With r2SCAN+SOC, we obtain for a (11-20)-oriented rhombohedral CuSiAsS surface in #160 (d_slab = 3.8 Å) (remark: doubtful: it includes the strain energy of another functional's geometry) a surface energy σ of 0.52 J m⁻².
With HSE06, we obtain for a (110)-oriented tetragonal Y4ZnAl3 surface in #123 (d_slab = 10.0 Å) a work function φ of 3.41 eV.
With rVV10, we obtain for a (110)-oriented cubic MgFeIr2 surface in #225 (d_slab = 8.5 Å) a surface energy σ of 2.10 J m⁻².
Calculations on arsenic replacing lead (9-fold site) in hexagonal Th5Pb4 in #193 (site fraction 1/16) with r2SCAN yield an energy of substitution of -1.12 eV.
Calculations on silicon replacing oxygen in modified-fluorite RuO2 (6.25% Si doping) with HSE06 yield a density of electronic states g(E) within roughly 0.4 eV on either side of the Fermi level of 0.248 states/eV per atom.
Calculations on monoclinic Sr2PbSnO6 in #14 with r2SCAN+rVV10 yield an electron effective mass of 0.48 m0.
Calculations on rhombohedral Fe3Co3Ni in #160 with PBEsol yield a lattice parameter a of 2.467 Å, a lattice parameter c of 42.64 Å, a crystallographic density Dx of 8.934 g cm⁻³, a mean distance to the closest neighbouring atom of 2.457 Å and a closest atom–atom distance of 2.441 Å.
With HSEsol, we obtain for trigonal RhPt4Cu7 in #164 a density of electronic states g(E) within roughly 0.4 eV on either side of the Fermi level of 0.359 states/eV per atom, an isotropic shear modulus μ (Hill approximation) of 84.37 GPa, a Young's modulus (Voigt–Reuss–Hill average) of 223.6 GPa, an elastic stiffness c11 of 392.0 GPa, an elastic stiffness c12 of 147.7 GPa and an elastic stiffness c13 of 132.5 GPa.
With r2SCAN+D3(BJ), we obtain for a sheet of AlPSiS in P3m1 (2 layers) (remark: doubtful) an electron affinity χ of 5.23 eV.
Calculations on tetragonal Zr5Se4 in #87 with r2SCAN yield a formation energy from the elements of -1.29 eV/atom.
With r2SCAN, we obtain for a (001)-oriented orthorhombic Sr2Pb surface in #62 (d_slab = 15.1 Å) a surface energy σ of 0.55 J m⁻².
Calculations on the (100) surface of SnS in P4/nmm (10.4 Å film) with HSE06 yield an electron affinity χ of 3.70 eV. Experimentally, SnS (orthorhombic (GeS-type, Pnma)) has an electron affinity of 3.78 eV ((100) face, photoemission plus optical absorption).
With r2SCAN, we obtain for bismuth replacing cadmium (4-fold site) in rhombohedral NaCd4As3 in #166 (site fraction 1/16) a density of electronic states g(E) within roughly 0.4 eV on either side of the Fermi level of 0.145 states/eV per atom.
With PBEsol, we obtain for the (110) surface of CoPt3 in Pmmm (6.6 Å film) a surface energy σ of 1.94 J m⁻².
Calculations on monoclinic ordered Ta0.5Nb0.5AsSe in #15 with TM yield a density of electronic states g(E) within roughly 0.4 eV on either side of the Fermi level of 0.583 states/eV per atom.
Calculations on a (001) slab of Au2Cu3Al2 (about 13 Å thick, orientation given in the ordered crystal's axes, with gallium in place of the outermost aluminum) with r2SCAN yield a work function φ of 4.45 eV.